DFT results

According to HSEsol, FeSbO₄ (#109) (NSP calculation) has a calculated energy band gap of 0.00 eV. At the DFT-LDA level, TaTiNbMo₅ (#107) shows a calculated energy band gap of 0.00 eV. According to OFR2, L12 Ni₃Al has a DOS within ~0.2 eV of E_F of 0.710 states/eV per atom, a ⟨v_F⟩ of 2.732 10⁵ m/s, a degree of spin polarisation around E_F of -55.81 % and a largest single-site spin moment (m_max) of 0.283 Bohr magnetons. Measurements on it find an ordered moment of 0.075 μB (cubic Cu3Au type (L1_2), for Ni, magnetisation). According to DFT (r2SCAN), MnRu₂Li (#225) (remark: not the ground state; doubtful) has a DOS within ~0.2 eV of E_F of 0.958 states/eV per atom, a ⟨v_F⟩ of 4.067 10⁵ m/s, a degree of spin polarisation around E_F of 42.01 %, a modulus of rigidity (Hill average) of 27.57 GPa, a VRH-averaged elastic modulus E of 77.93 GPa and an elastic stiffness c11 of 154.1 GPa. At the HSE06+D3(BJ) level, C₂₄H₁₅AsF₆O₈S₈ (#2) shows a calculated direct band gap of 0.268 eV. At the SevenNet-0 (machine-learned potential) level, Er₂Pt₂In (#127) shows an elastic stiffness c44 of 32.64 GPa, a Poisson's ratio (Hill) of 0.378, an isotropic aggregate V_P of 3.294 km s⁻¹, an aggregate shear-wave velocity V_S of 1.457 km s⁻¹ and a θ_D from the mean sound velocity of 174.9 K. According to hybrid DFT (HSE06), Ta₂Pt₂AlIn (#115) has an elastic stiffness c33 of 276.8 GPa, an elastic stiffness c44 of 98.82 GPa, a Poisson's ratio (Hill) of 0.300, an isotropic aggregate V_P of 4.812 km s⁻¹, an aggregate shear-wave velocity V_S of 2.573 km s⁻¹ and a θ_D from the mean sound velocity of 320.2 K. At the DFT (PBEsol) level, BaBF₅ (#31) (+1% (001) biaxial strain) shows a cell volume per atom of 13.7 A^3/atom.